In the lab, ThOS (P4/nmm) shows an optical gap of 2.22 eV (at an unstated temperature, by optical absorption, on a single crystal). LC-ωPBE predicts that ThOS (thorium oxysulfide) [P4/nmm] (r2SCAN-optimized structure) has a calculated band gap E_g of 6.77 eV. Measurements on AlN (P63mc) find a band gap of 6.2 eV (wurtzite, 298 K). CAM-B3LYP gives wurtzite AlN [P63mc] (on the r2SCAN structure) a calculated band gap E_g of 8.97 eV. PBE0 predicts that RbInS2 [C2/c] (on the r2SCAN+rVV10 structure) has a calculated band gap E_g of 3.96 eV. LC-ωPBE gives MgS [F-43m] (on the r2SCAN structure) a calculated band gap E_g of 9.53 eV. Experimentally, CdTe (F-43m) has a band gap of 1.47 eV (300 K). evGW0 predicts that CdTe (cadmium telluride) (structure from r2SCAN with the rVV10 vdW correction) has a calculated band gap E_g of 1.89 eV. HSEsol predicts that P2Se5 [P21/c] has a calculated band gap E_g of 2.06 eV. LC-ωPBE predicts that corundum-type Mg4Ta2O9 [P-3c1] (on the r2SCAN structure) has a calculated band gap E_g of 11.60 eV. Experiment gives CsH (Fm-3m) a band gap of 4.4 eV (at zero pressure). B3LYP gives NaCl-type cesium hydride a calculated band gap E_g of 3.80 eV. PBE0 predicts that NaCl-type neodymium nitride (r2SCAN-optimized structure) (remark: 4f levels left out) has a calculated band gap E_g of 1.19 eV. As measured, TlInSe2 (I4/mcm) has a band gap of 1.1 eV. DFT (r2SCAN) predicts that tetragonal thallium indium diselenide [I4/mcm] has a calculated band gap E_g of 1.05 eV. In experiments on Zn3In2S6 (P3m1), the optical gap is 2.74 eV (extrapolated as for an indirect gap, at room temperature, by diffuse reflectance, on a powder). HSE06 with spin-orbit coupling gives Zn3In2S6 [P3m1] (structure from r2SCAN with the rVV10 vdW correction) a calculated band gap E_g of 0.75 eV. Experimentally, K2Ce(PO4)2 (P21/c) has a band gap of 2.46 eV (optical absorption). DFT (r2SCAN) predicts that K2Ce(PO4)2 [I41/amd] has a calculated band gap E_g of 1.81 eV. MS2 gives Pb7O4(BO3)Br3 [C2/c] a calculated band gap E_g of 1.89 eV. Measurements on CdIn2S4 (Fd-3m) find a band gap of 2.35 eV (single crystal, room-temperature optical absorption). QSGW gives spinel cadmium indium sulfide (r2SCAN-optimized structure) a calculated band gap E_g of 2.77 eV. BLYP gives Rb5Li6B11O22 [C2] a calculated band gap E_g of 4.27 eV. Experimentally, Bi12GeO20 (I23) has an optical gap of 3.0 eV (absorption edge, approximate). B3LYP gives sillenite Bi12GeO20 (r2SCAN-optimized structure) a calculated band gap E_g of 4.06 eV. As measured, Bi12SiO20 (I23) has a band gap of 3.25 eV (298 K). G₀W₀@HSE06 predicts that sillenite bismuth silicon oxide (r2SCAN-optimized structure) has a calculated band gap E_g of 4.15 eV. G₀W₀@HSE06 predicts that Ga2SnGeS6 [Fdd2] (structure from r2SCAN with the rVV10 vdW correction) has a calculated band gap E_g of 2.78 eV. r²SCAN0 predicts that InI (indium(I) iodide) [Cmcm] (structure from r2SCAN with the rVV10 vdW correction) has a calculated band gap E_g of 2.19 eV. When Fe2Mo3O8 (P63mc) is measured, the band gap is 1.0 eV (polar hexagonal A2Mo3O8 (kamiokite type), single crystal, optical transmittance). HSEsol gives kamiokite (Fe2Mo3O8) a calculated band gap E_g of 1.86 eV. PBE0 predicts that Ba6SbB3S12 [P21/c] (on the r2SCAN+rVV10 structure) has a calculated band gap E_g of 4.06 eV. In the lab, TbMnO3 (Pnma) shows a smallest direct gap of 1.7 eV (single crystal, 295 K, ellipsometry). HSE06+D3 gives perovskite terbium manganite (remark: 4f levels left out) a calculated band gap E_g of 2.84 eV. B3LYP gives cubic cesium lead chloride a calculated band gap E_g of 3.47 eV. RPBE gives OsO2 [P42/mnm] a calculated band gap E_g of 0.00 eV.